Calculated properties

r²SCAN+SOC run on Ag2Zn5Al (I4/mmm), neutral Zn vacancy (next to 4 Ag and 8 Zn), 32-atom cell finished: density of states within about 0.4 eV of the Fermi level = 0.281 states/eV per atom
r²SCAN+rVV10 run on tetragonal AlPd₆Mo (P4/mmm), Pb on the Mo site (Pb(Mo)), substitution level 1/4 finished: substitution energy = -1.1 eV
PET-MAD-S 1.6 (machine-learned potential) run on monoclinic Mo₆TaTi₂ (C2/m), (010) slab, thickness t = 13.2 Å finished: surface energy = 3.0 J/m²
DFT (r2SCAN) run on tetragonal ZnAuTi₄ (P4/mmm), (110) slab, thickness t = 6.4 Å finished: density of states within about 0.2 eV of the Fermi level = 1.516 states/eV per atom
optB88-vdW run on tetragonal Pd₉ZrHf₂ (P4/mmm) (remark: doubtful: the average over energy may be far from the value at the Fermi level itself, and can even change the other way) finished: density of states within about 0.4 eV of the Fermi level = 0.677 states/eV per atom
DFT (PBEsol) run on In₂Ir, (110)-oriented film, ~9 Å thick, outermost In replaced by Zn finished: work function = 4.6 eV
DFT (PBEsol) run on Pd3MnS4 (P42/m) finished: formation energy = -0.4 eV per atom
DFT (r2SCAN) run on rhombohedral Co₂La₂Si (R-3m), Al on the Co site (Al(Co)), substitution level 1/14 finished: lattice constant a = 3.946 Å, lattice constant c = 26.06 Å, mean distance from the doped site to its 10 nearest neighbours = 2.743 Å, change in volume per atom = 0.632 %
DFT (r2SCAN) run on tetragonal InCu₂BaS₄ (I-42m), Ga on the In site (Ga(In)), substitution level 1/4 finished: lattice constant a = 6.504 Å, mean distance from the doped site to its 4 nearest neighbours = 2.297 Å, change in volume per atom = -1.303 %
DFT (PBEsol) run on monoclinic ZnLaC (C2/m), Ni on the Zn site (Ni(Zn)), substitution level 1/8 finished: density of states within about 0.4 eV of the Fermi level = 0.692 states/eV per atom
BLYP run on tetragonal Pb₂SeTe (I4₁/amd), (100) slab, thickness t = 6.3 Å finished: calculated band gap = 1.2 eV [experiment: bulk PbSe0.5Te0.5 (alloy, Fm-3m): band gap 0.3 eV (300 K, optical gap)]
WC run on CrMgRbBr₆, (11-20)-oriented film, slab thickness of about 10 Å finished: largest spin moment on one atom = 2.876 μB
TPSS run on monoclinic AcHO₂ (P2₁/m) (remark: doubtful: it includes the strain energy of another functional's geometry) finished: formation energy = -2.5 eV per atom
DFT (r2SCAN) run on rhombohedral BiTaLi₂O₆ (R3), Zr on the Ta site (Zr(Ta)), substitution level 1/7 finished: lattice constant a = 5.222 Å, lattice constant c = 14.07 Å, mean distance from the doped site to its 6 nearest neighbours = 2.086 Å, change in volume per atom = 0.840 %
DFT (r2SCAN) run on tetragonal RhFe₄Zr₅ (P4/mmm) finished: lattice constant a = 3.226 Å, lattice constant c = 16.18 Å, density = 7.717 g/cm³, mean distance to the nearest neighbour = 2.778 Å, shortest distance between two atoms = 2.739 Å
MS-B86bl run on orthorhombic RhZrAs (Pnma), (010) slab, thickness t = 3.9 Å (remark: doubtful: it includes the strain energy of another functional's geometry) finished: surface energy = 1.8 J/m²
BEEF-vdW run on ZnPt₂SrGe, (100)-oriented film, ca. 9 Å thick, in the ordered crystal's own setting, outermost Pt sites occupied by Pd (remark: doubtful) finished: density of states within about 0.2 eV of the Fermi level = 0.493 states/eV per atom
HSE03 run on rhombohedral CoLa₂Si (R3m), neutral native Si interstitial (Siᵢ), 28 atoms/cell finished: density of states within about 0.4 eV of the Fermi level = 0.852 states/eV per atom
hybrid DFT (HSE06) run on hexagonal Ti₃AsSe₃ (P6₃/m), (0001) slab, thickness t = 3.5 Å (remark: doubtful: this k-mesh is coarse for a metal) finished: electron affinity = 4.5 eV
vdW-DF-cx run on tetragonal Hf₃Si₂ (P4/mbm), Y on the Hf site (Y(Hf)) (6-fold site), substitution level 1/18 (remark: doubtful: it includes the strain energy of another functional's geometry) finished: substitution energy = 0.6 eV
DFT (PBEsol) run on trigonal Sn₃TiS₇Te (P3m1), Se on the S site (Se(S)) (site 2 of 7), substitution level 1/21 (remark: doubtful: it includes the strain energy of another functional's geometry) finished: substitution energy = 0.2 eV
DFT (PBEsol) run on monoclinic NiPS (P2₁/c), (110) slab, thickness t = 7.7 Å finished: density of states within about 0.2 eV of the Fermi level = 0.406 states/eV per atom
SOGGA run on tetragonal zinc bromide (ZnBr₂) (I-42d), (110) slab, thickness t = 10.2 Å finished: ionization potential = 7.0 eV
HSEsol+SOC run on tetragonal In₂Ir₂La (I4/mmm), (100) slab, thickness t = 8.6 Å finished: density of states within about 0.2 eV of the Fermi level = 0.453 states/eV per atom